DFT results

Compound & Symmetry & Case & Method & Remark & Result & observed \\
\hline
GeSnO2 & P21/m & - & MACE-MPA-0 (machine-learned potential) & doubtful: it includes the strain energy of another functional's geometry & ΔHf -1.28 eV/atom & - \\
NaSi & I41/acd & - & DFT (PBE) & - & crystal density 1.320 g/cm^3; nearest-neighbor distance averaged over all atoms 2.615 Å; a-axis lattice constant 8.503 Å; c-axis length 14.22 Å; average first-shell bond length around the Si site 2.140 Å & - \\
alpha-manganese telluride & - & spins ferromagnetic & DFT (PBE) & - & a-axis lattice constant 4.223 Å; c-axis length 5.912 Å; crystal density 6.639 g/cm^3; nearest-neighbor distance averaged over all atoms 2.851 Å & MnTe (NiAs type, P63/mmc): a = 4.12, c = 6.69 Å; MnTe (hexagonal, P63/mmc): density = 6 g/cm³ (298 K) \\
TaTiBa2O6 & P4/mmm, no. 123 & -2% biaxial strain in the (110) plane & DFT (PBE) & - & volume 13.3 Å³/atom & - \\
gallium(II) sulfide (GaS) & - & 2D sheet & DFT-LDA & doubtful & harmonic average of the effective mass of holes over crystal directions 2.666 m_e & - \\
InAu & P4/mmm, no. 123 & - & DFT (PBE) & - & a-axis lattice constant 3.459 Å; c-axis length 3.592 Å; crystal density 12.05 g/cm^3; nearest-neighbor distance averaged over all atoms 3.034 Å; shortest Au–X distance (X any atom) 3.034 Å & - \\
HfNF & F-43m, no. 216 & - & DFT (PBEsol) & - & static dielectric constant 27.2 & - \\
monoclinic barium bismuthate & C2/m, no. 12 & +2.25% shear strain between [010] and [001] & DFT (PBEsol) & - & nearest-neighbor distance averaged over all atoms 2.268 Å; shortest Bi–neighbor distance in the first coordination shell 2.133 Å; longest Bi bond length in the first coordination shell 2.290 Å & - \\
2H-SiC & P63mc & started as wurtzite & DFT (PBE) & doubtful: it includes the strain energy of another functional's geometry & ΔHf -0.24 eV/atom & SiC (phase not stated): formation enthalpy = -65.3 kJ/mol (298 K) \\
wurtzite aluminum arsenide & P6_3mc, no. 186 & - & r2SCAN meta-GGA & - & ΔHf -0.63 eV/atom & AlAs (F-43m): formation enthalpy = -0.603 eV/atom (298 K) \\
rutile molybdenum dioxide & - & at 5 GPa, started as Pnnm & DFT (PBE) & - & density of states within about 0.2 eV of the Fermi energy 0.322 states/eV per atom; degree of spin polarisation around EF 58.60 %; largest single-site spin moment (m_max) 1.121 μ_B; enthalpy relative to the rutile phase 0.000 meV/atom & - \\
PbSiPSb & R3m, no. 160 & on the lattice of PbSiAsSb & rev-vdW-DF2 & - & nearest-neighbor distance averaged over all atoms 2.464 Å; average first-shell bond length around the P site 2.228 Å & - \\
Zr3CaSr2O9 & P4/mmm, no. 123 & at 4.5 GPa & DFT (PBEsol) & - & volume 13.7 Å³/atom & - \\
sodium bismuth fluoride (NaBiF4) & R-3m, no. 166 & - & r2SCAN meta-GGA & - & crystal density 5.749 g/cm^3; nearest-neighbor distance averaged over all atoms 2.338 Å; a-axis lattice constant 4.063 Å; avg. NN distance at the Bi site (8 neighbors) 2.371 Å & - \\
Pb3Ge3WO12 & R3, no. 146 & - & PET-OMat-S (machine-learned potential) & - & elastic modulus C44 12.82 GPa; VRH Poisson's ratio 0.341; longitudinal wave speed cL in a polycrystal 2.587 km/s; polycrystalline shear wave velocity 1.270 km/s; θD from the mean sound velocity 161.7 K & - \\
Ti3ZrSi4 & Pm, no. 6 & +2% biaxial strain in the (100) plane & DFT (PBEsol) & - & volume 15.7 Å³/atom & - \\
NiNb2Ti5Si8 & Pm, no. 6 & +2% biaxial strain in the (001) plane, other dimensions held & r2SCAN meta-GGA & - & density of states within about 0.4 eV of the Fermi energy 0.478 states/eV per atom; elastic strain energy 12.49 meV/atom; half-trace of the in-plane stress tensor (compression negative) 6.845 GPa & - \\
VPbNSb & P3m1, no. 156 & - & PET-OMat-S (machine-learned potential) & - & volume 20.7 Å³/atom & - \\
YAlO3 & R32 & at 8 GPa & DFT (PBEsol) & without LO-TO splitting & highest Γ-point phonon frequency 732 cm-1 & - \\
LiO8 & C2/m, no. 12 & +2% biaxial strain in the (001) plane & PBE+D3(BJ) & doubtful & shortest O–neighbor distance in the first coordination shell 1.245 Å & - \\
Mg5S4Te & I-4m2, no. 119 & - & PET-OMat-S (machine-learned potential) & - & lowest zone-center optical phonon frequency (negative if imaginary) 49.17 cm-1 & - \\
nickel oxide (NiO) & R-3m, no. 166 & - & WC & - & net magnetic moment μ 0.00 μB per atom & - \\
Hf4CN3 & C2/m & -3% biaxial strain in the (001) plane & DFT (PBE) & - & longest C bond length in the first coordination shell 2.260 Å; perpendicular strain ε⊥ along the (001) normal 1.935 % & - \\
dicesium trisulfide (Cs2S3) & Cmc2_1, no. 36 & - & DFT (PBEsol) & - & harmonic average of the effective mass of holes over crystal directions 3.041 m_e & - \\
BiGaAu2Gd2 & P-6m2, no. 187 & - & DFT (PBEsol) & - & calculated energy gap 0.00 eV & - \\
lanthanum gallate (LaGaO3) & Imma, no. 74 & - & SevenNet-l3i5 (machine-learned potential) & - & volume 12.2 Å³/atom & LaGaO3 (Pnma): volume = 11.74 Å³/atom (diffraction) \\
Al4Ga2AsPSb4 & P3m1, no. 156 & -0.8% biaxial strain in the (0001) plane & PET-OMAD-S (machine-learned potential) & - & elastic strain energy 1.300 meV/atom; half-trace of the in-plane stress tensor (compression negative) -0.988 GPa & - \\
Co2MoB4 & Immm, no. 71 & -3% uniaxial strain along [001] & DFT-LDA & - & density of states within about 0.2 eV of the Fermi energy 0.267 states/eV per atom; elastic strain energy 13.60 meV/atom; uniaxial tensile stress (negative in compression) -18.87 GPa & - \\
Si3Ge5 & P3m1 & - & DFT (PBE) & - & volume 22.5 Å³/atom & - \\
ScB2N3 & P3m1 & - & r2SCAN meta-GGA & - & average high-frequency dielectric constant 6.867; orientationally averaged refractive index in the long-wavelength limit 2.620 & - \\
L12 TaIr3 & Pm-3m & +1.5% biaxial strain in the (001) plane & DFT (PBEsol) & - & density of states within about 0.2 eV of the Fermi energy 0.377 states/eV per atom; Fermi-surface average of vF 5.989 10⁵ m/s; elastic strain energy 11.83 meV/atom; half-trace of the in-plane stress tensor (compression negative) 8.593 GPa & - \\
wurtzite cadmium selenide & - & +1% uniaxial strain along [0001] & DFT-LDA & - & volume 27.1 Å³/atom & unstrained CdSe (P63mc): volume = 28.05 Å³/atom (diffraction) \\